DFT results

DFT (PBE) run on Li2CdMn3O8 in R-3m, Be substituting for Li, 1 in 4 finished: net spin magnetic moment per cell = 17 μ_B, largest local magnetic moment (spin contribution) = 2.418 μ_B
WC run on L12 scandium trialuminide in Pm-3m, (1 1 1)-oriented surface, 7.1 Å thick film (remark: doubtful: it includes the strain energy of another functional's geometry) finished: γ_surf = 1.40 J/m2
DFT (LDA) run on ordered Cd0.5Hg0.5Se0.5Te0.5 in P3m1, (11-20)-oriented surface, 4.5 Å thick film (remark: doubtful: it includes the strain energy of another functional's geometry) finished: γ_surf = 0.24 J/m2
optB88-vdW run on BiI3-type vanadium(III) bromide, sheet, 1-layer slab finished: vacuum work function = 5.63 eV
DFT (PBE) run on Li2SrNb2O7 in Cmcm, neutral O vacancy (site 2 of 4), 24-atom cell (remark: doubtful: the moment doesn't fit the electron count, so bands are partly filled on this k-mesh) finished: net spin magnetic moment per cell = 1.58 μ_B, largest local magnetic moment (spin contribution) = 0.172 μ_B
DFT (r2SCAN) run on BaWO4 in C2/c, N substituting for O, 1 in 16 finished: a = 8.009 Å, unit cell dimension b = 12.69 Å, unit-cell parameter c = 5.668 Å, average distance from the dopant site to its nearest neighbor = 1.861 Å, volume change per atom = 0.717 %
DFT (PBE) run on Re2Ru3Pd3 in P-1, Fe replacing Ru (next to 5 Pd, 3 Re and 4 Ru), 1 of 12 replaced finished: substitution energy = 0.02 eV
PET-OMat-S (machine-learned potential) run on KMo3S3 in P6_3/m, W replacing Mo, 1 of 12 replaced finished: substitution energy = 0.48 eV
PBEsol+D3(BJ) run on Al2SeS in P63mc, sheet, 1 layer finished: cleavage energy Ecl = 0.42 J/m2
r²SCAN+rVV10 run on Nb5SbO6 in I4/mmm finished: formation energy = -1.92 eV/atom
DFT (r2SCAN) run on Ta5Nb in P2/m, (1 0 0)-oriented surface, 5.7 Å thick film finished: calculated band gap = 0.00 eV
mBJ run on Ti5SiN8 in I-4, Al replacing Ti (site 1 of 2), 1 of 10 replaced finished: net spin magnetic moment per cell = 1 μ_B, largest local magnetic moment (spin contribution) = 0.091 μ_B
DFT (PBE) run on ordered Hf0.75Zr0.25O2 in P-4m2, Ta replacing Zr, 1 of 4 replaced finished: substitution energy = 3.42 eV
DFT (PBEsol) run on rock-salt VC in Fm-3m finished: a = 4.129 Å, ρ = 5.940 g/cc, average nearest-neighbor distance = 2.065 Å, smallest interatomic separation = 2.065 Å [measured: a = 4.16 Å, density 5.77 g/cm³ (specific gravity)]
DFT (LDA) run on Sc2GaN3 in I4/mmm, (001) surface, 19.7 Å film finished: calculated minimum direct band gap = 0.152 eV
PET-OMat-S (machine-learned potential) run on ordered Sc1.5Al1.5BN4 in Pm finished: formation energy = -1.18 eV/atom
PET-OMat-S (machine-learned potential) run on trigonal tellurium finished: volume = 35.2 Å³/atom [measured: volume 33.99 Å³/atom (diffraction)]
DFT (PBE) run on YScN2 in C2/m, neutral missing N atom (next to 2 Sc and 4 Y), calculated in a cell of 32 atoms finished: mean radial shift ⟨Δr⟩ of the defect's first neighbours (negative if inward) = 0.081 Å, largest displacement of a host atom = 0.120 Å
HSE06@PBE run on ordered Sb2S1.5Te1.5 in C2/m, sheet, 1-layer slab finished: E_vac − E_VBM = 5.39 eV
r²SCAN+D3(BJ) run on ordered MgSn0.5Si0.5O3 in R3, Al replacing Si, 1 of 4 replaced finished: substitution energy = 1.86 eV
PET-OMat-S (machine-learned potential) run on ordered TiSi0.5Ge0.5 in C2/m (remark: without LO-TO splitting) finished: ω_max(Γ) = 359 1/cm
GLLB-SC run on ZrSeS, sheet finished: CBM effective mass = 0.43 m_e
DFT (PBEsol) run on Hg3Li in P6_3/mmc, (0001)-oriented surface, 4.8 Å thick film finished: calculated band gap = 0.00 eV [measured: bulk Hg3Li (DO_19, P63/mmc): band gap 0 eV (a metal, no gap)]
DFT (PBEsol) run on VMnO3 in R32 finished: formation energy = -2.02 eV/atom